DFT results

## GaPd2 [Pnma, no. 62]
r2SCANh results
formation enthalpy: -0.71 eV/atom
observed: formation enthalpy = -193 kJ/mol (give or take 0.021, by high-temperature direct synthesis calorimetry)